DFT results

Within SevenNet-0 (machine-learned potential), MnPtNi$_6$ [Fm-3m, No. 225] (+2.4% (111) biaxial strain) is found to have a volume of 12 Å3/atom. ordered CsPbCl$_{1.5}$Br$_{1.5}$ [P-4m2, No. 115] was studied in DFT-PBE, where its direction-averaged hole mass m$_h$ (harmonic mean) equals 0.201 m₀. Within DFT-PBEsol, AgLiH2O2 [Pm] (at 4 GPa) is found to have a volume of 9 Å3/atom. ordered ZnSe$_{0.5}$Te$_{0.5}$ [R3m, No. 160] was studied in Stillinger-Weber (force field) (remark: without LO-TO splitting), where its highest optical phonon frequency at Γ equals 314 cm⁻¹. Zr$_2$SnPtS$_8$ [C2/m, No. 12] (+1.2% (100) biaxial strain) was studied in DFT-PBE, where its volume equals 24 Å3/atom. ScInGaN$_3$ [Cm, No. 8] was studied in DFT (LDA), where its E$_{form}$ equals -1.0 eV per atom. Within PET-MAD-S 1.6 (machine-learned potential), InSi$_2$NbO$_8$ [I-4m2, No. 119] is found to have a B$_0$ of 224 GPa. Co$_2$ReGa [Fm-3m, No. 225] was studied in DFT-PBEsol, where its net magnetic moment μ equals 0.9 μB per atom. Ti$_2$Si$_3$C$_5$ [R3m, No. 160] (-2.4% (0001) biaxial strain) was studied in DFT-r2SCAN (remark: doubtful), where its effective mass of electrons equals 0.75 m₀. NiSiAs [F-43m] was studied in MACE-MPA-0 (machine-learned potential) (remark: doubtful: the cell is unstable against strain in DFT), where its VRH shear modulus G equals 16.58 GPa, its Young's modulus (Voigt–Reuss–Hill average) equals 47.64 GPa, its C$_{11}$ equals 164.4 GPa, its C$_{12}$ equals 105.9 GPa, its C$_{44}$ equals 11.11 GPa and its Poisson's ratio (Hill) equals 0.437. Within DFT-PBEsol, ordered Ge$_{0.75}$Si$_{0.25}$ [P3m1, No. 156] (+2.4% equibiaxial strain in (0001), other strain components zero) is found to have a lowest zone-center optical phonon frequency (negative if imaginary) of 50.50 cm⁻¹. HfTaVTe6 [P3m1] was studied in PBE+D3(BJ), where its E$_{form}$ equals -0.5 eV per atom. Within DFT-PBEsol, Si2CN4 [Aea2] (+2.4% biaxial strain in the (001) plane, other dimensions held) is found to have a mean nearest-neighbor separation of 1.518 angstrom, a d$_{min}$(Si–first shell) of 1.732 angstrom and a longest Si–neighbour distance in the first coordination sphere of 1.770 angstrom. PtRu$_2$GaAl$_2$ [Cmmm, No. 65] was studied in DFT-PBE, where its density of states at the Fermi energy equals 0.219 states/eV per atom. As measured, ZnS (P63mc) has a C33 of 140 GPa (single crystal, ultrasonic), a C44 of 28.6 GPa and a Poisson's ratio of 0.31 (single crystal). As measured, ZnS (F-43m) has a longitudinal speed of sound of 5.4 km/s (from the elastic moduli and density). As measured, ZnS (sphalerite, F-43m) has a transverse speed of sound of 2.56 km/s and a Debye temperature of 310 K. Within DFT-PBE, wurtzite ZnS is found to have a C$_{33}$ of 133.4 GPa, a C$_{44}$ of 27.53 GPa, a Poisson's ratio (Hill) of 0.296, a longitudinal wave velocity of the polycrystalline aggregate of 5.293 km/s, a transverse elastic wave velocity in the polycrystal of 2.847 km/s and a Debye temperature from elastic wave velocities of 347.3 K. Within DFT-r2SCAN, ScGe$_2$GaTe$_5$ [P3m1, No. 156] (+2% (0001) biaxial strain) is found to have a density of states within about 0.2 eV of the Fermi energy of 0.367 states/eV per atom. Within DFT-PBEsol, hexagonal diamond Si [P6$_3$/mmc, No. 194] is found to have a lowest zone-center optical phonon frequency (negative if imaginary) of 93.62 cm⁻¹. Within DFT-PBEsol, K$_2$NaCl$_3$ [P-3m1, No. 164] (+1.2% (0001) biaxial strain) is found to have a calculated minimum direct band gap of 4.742 eV. Within DFT-PBEsol, CuGaOTe [P3m1, No. 156] (P = 3 GPa) is found to have a dilatation ΔV/V of -3.807 %. Within revTPSS, GaSb [R-3m, No. 166] (P = 2 GPa) is found to have a density of states within about 0.2 eV of the Fermi energy of 0.495 states/eV per atom and a mean magnitude of the group velocity on the Fermi surface of 13.69 10⁵ m/s. AsI$_3$ [R-3, No. 148] (+2% strain along the [1-100] axis, no transverse cell relaxation) was studied in DFT (LDA) (remark: doubtful), where its direction-averaged hole mass m$_h$ (harmonic mean) equals 1.872 m₀. Experimentally, VPt3 (phase not stated) has an ordered moment of 1 μB (for V, 1.7 K, atomically ordered). Within DFT (LDA), Cu3Au-type VPt$_3$ is found to have a density of states within about 0.2 eV of the Fermi energy of 1.081 states/eV per atom, a mean magnitude of the group velocity on the Fermi surface of 2.687 10⁵ m/s, a DOS spin polarization near E$_F$ of 72.77 % and a maximum local spin moment of 1.336 μB. Within PET-OMAD-S (machine-learned potential), In3P2As [P3m1] is found to have a volume of 26 Å3/atom. Within DFT-PBEsol, ordered In$_{0.8}$Al$_{0.2}$As$_{0.2}$Sb$_{0.8}$ [P4mm, No. 99] is found to have a unit cell dimension a of 4.011 angstrom, a cell parameter along the c axis of 16.44 angstrom, a mass density of 6.578 g/cm3 and a mean nearest-neighbor separation of 2.882 angstrom. Within DFT-PBEsol, La2Ti2O7 [Fd-3m] (on the lattice of La2Zr2O7) is found to have a mean nearest-neighbor separation of 2.122 angstrom and a mean Ti-site bond distance (CN = 6) of 2.046 angstrom. In3BP4 [P-43m] was studied in DFT-PBE, where its volume equals 22 Å3/atom. Ti$_3$Sn [Cmcm, No. 63] (+1% (010) biaxial strain) was studied in DFT-PBE, where its density of states within about 0.2 eV of the Fermi energy equals 1.046 states/eV per atom, its E(ε) − E(0) equals 1.752 meV atom⁻¹ and its half-trace of the in-plane stress tensor (compression negative) equals 1.560 GPa. Sr$_2$Ca$_2$As$_2$O [Cmm2, No. 35] (-1% (100) biaxial strain) was studied in DFT-r2SCAN, where its direction-averaged hole mass m$_h$ (harmonic mean) equals 0.572 m₀, its E(ε) − E(0) equals 1.966 meV atom⁻¹ and its half-trace of the in-plane stress tensor (compression negative) equals -1.201 GPa. Ba$_2$LaTaS$_6$ [Fm-3m, No. 225] (P = 4 GPa) was studied in PBE0@PBE, where its calculated energy gap equals 2.2 eV. Within DFT-PBEsol, Pb$_2$SnS$_2$Se [Imm2, No. 44] (+2% strain along the [100] axis, no transverse cell relaxation) is found to have a mean nearest-neighbor separation of 2.936 angstrom and a d$_{min}$(Pb–first shell) of 2.939 angstrom. CrN [I4/mmm, No. 139] (-1.2% (001) biaxial strain) was studied in DFT (LDA), where its net magnetic moment μ equals 0.0 μB per atom. Within MS2, Si$_4$Ge$_3$C [P-43m, No. 215] (-0.5% strain applied along the [111] axis) is found to have a density of states at the Fermi energy of 0.029 states/eV per atom.